ordered ZnS₀.₅Se₀.₅ [Ima2] by PBE -> formation energy -0.75 eV per atom
beta-Si3N4 [P63/m] by PBE+D4 (remark: doubtful: it includes the strain energy of another functional's geometry) -> formation energy -1.22 eV per atom; vs expt.: formation enthalpy -828 kJ/mol (powder, 298.15 K, fluorine combustion calorimetry)
niobium disilicide [Fm3̄m] by PBE -> formation energy 0.34 eV per atom; vs expt.: NbSi2 (P6222): formation enthalpy -32.1 kcal/mol, or -0.464 eV/atom (298 K)
TaSi₄C₃Ge₂ [R3m] by r²SCAN (remark: doubtful: it includes the strain energy of another functional's geometry) -> formation energy 0.12 eV per atom